rhombohedral Ni₂CuC₂ (space group R3̄m, rhombohedral) by r2SCAN+rVV10 → enthalpy of formation 0.14 eV per atom
TiMnRu2 (space group Fm-3m) by r2SCAN → V/N 14.0 Å^3/atom
hexagonal NiBeSi (space group P6̄2m, hexagonal) by r2SCAN → enthalpy of formation -0.15 eV per atom
K2MnH4 (space group Pnma) by r2SCAN → maximum local magnetic moment 3.37 μ_B, magnetisation μ_0M 0.00 T, magnetic energy difference ΔE = E_other − E_FM (lowest-energy other order) -31 meV per magnetic atom
rhombohedral Cu₇O₃ (space group R3̄, rhombohedral) by r2SCAN → enthalpy of formation -0.41 eV per atom
orthorhombic stannous tungstate (SnWO₄) (space group Pnna, orthorhombic) by r2SCAN+rVV10 → V/N 13.5 Å^3/atom; vs measured: volume = 13.65 Å³/atom (diffraction)
Fe5SiB2 (space group I4/mcm), (001) surface by PBEsol → work function φ 4.62 eV
orthorhombic CsRbRuO₄ (space group Pnma, orthorhombic) by r2SCAN → enthalpy of formation -1.50 eV per atom
monoclinic V₂(CN₂)N₂ (space group C2/m, monoclinic) by r2SCAN → bulk modulus 91 GPa
trigonal ZrVGe₂ (space group P3̄m1, trigonal) by r2SCAN → enthalpy of formation -0.34 eV per atom
orthorhombic NiCu₆Sn (space group Pmmn, orthorhombic), spin polarization neglected by r2SCAN → mass density 9.17 g/cm³, cohesive energy E_c 3.94 eV per atom, density of states at the Fermi energy 0.356 per eV per atom
VRu2B (space group P21/m) by r2SCAN → enthalpy of formation -0.32 eV per atom
NiFe2O4 (space group Imma) by r2SCAN+U → V/N 10.5 Å^3/atom
monoclinic MnFeF₅ (space group C2/c, monoclinic) by HSE06 → V/N 13.3 Å^3/atom
tetragonal La₂Fe₃Sn₅ (space group P4/mnc, tetragonal) by r2SCAN (remark: the magnetic order is undecided) → maximum local magnetic moment 2.91 μ_B, magnetisation μ_0M 0.29 T, magnitude of the spin polarization at the Fermi level 8 %, magnetic energy difference ΔE = E_other − E_FM (lowest-energy other order) -24 meV per magnetic atom
orthorhombic MnFeB(1 0 1) slab (space group Cmcm, orthorhombic) by r2SCAN → surface energy per unit area 2.27 J m-2
orthorhombic Cs₅KAsI₃ (space group Pmc2₁, orthorhombic), spin polarization neglected by r2SCAN → mass density 3.51 g/cm³, cohesive energy E_c 2.28 eV per atom
monoclinic ZnIn₂SiN₄ (space group P2₁/c, monoclinic) by r2SCAN → mass density 6.06 g/cm³, formation energy with respect to competing phases 77 meV atom⁻¹, cohesive energy E_c 4.22 eV per atom
Cs2BaMo2O8 (space group R-3m) by r2SCAN+U → V/N 19.8 Å^3/atom
tetragonal Mn₃Ni (space group I4/mmm, tetragonal) by r2SCAN → maximum local magnetic moment 3.57 μ_B, magnetisation μ_0M 0.92 T, magnitude of the spin polarization at the Fermi level 27 %, magnetic energy difference ΔE = E_other − E_FM (lowest-energy other order) -126 meV per magnetic atom
cubic TmFePd₆ (space group Fm3̄m, cubic) by r2SCAN → enthalpy of formation -0.52 eV per atom
orthorhombic Sr₃Y₂Si₃ (space group Pbam, orthorhombic) by r2SCAN → enthalpy of formation -0.50 eV per atom
trigonal ZnGaAlAs₂Se (space group P3m1, trigonal) by HSE06, with r2SCAN's spin-orbit correction → computed bandgap of the PV cell absorber 1.61 eV
La2MnRuP2O2 (space group P-4m2) by r2SCAN → G 53 GPa, elastic modulus 135 GPa
monoclinic Cr₂TiN₂ (space group C2/m, monoclinic) by r2SCAN → bulk modulus 184 GPa
monoclinic Ba₂Zr₃S₈ (space group C2/m, monoclinic) by diffusion Monte Carlo on cohesion (with LDA's fixed nodes) → diffusion Monte Carlo cohesive energy 5.53 eV per atom
monoclinic SrCoMoN₃ (space group P2₁/m, monoclinic) by r2SCAN → net magnetic moment μ 0.00 Bohr magnetons per atom
monoclinic niobium diphosphide (NbP₂) (space group C2/m, monoclinic) by r2SCAN → V/N 16.1 Å^3/atom
Sr3CoNbN4 (space group C2/c) by r2SCAN → enthalpy of formation -0.85 eV per atom
orthorhombic YHfSnN₃ (space group Pnma, orthorhombic) by r2SCAN+rVV10 → computed lowest direct bandgap 2.00 eV
Ca2C (space group Fm-3m) by r2SCAN → enthalpy of formation 0.23 eV per atom
monoclinic Sn₂Ge(3 1 2) slab (space group C2/m, monoclinic) by r2SCAN → work function φ 4.20 eV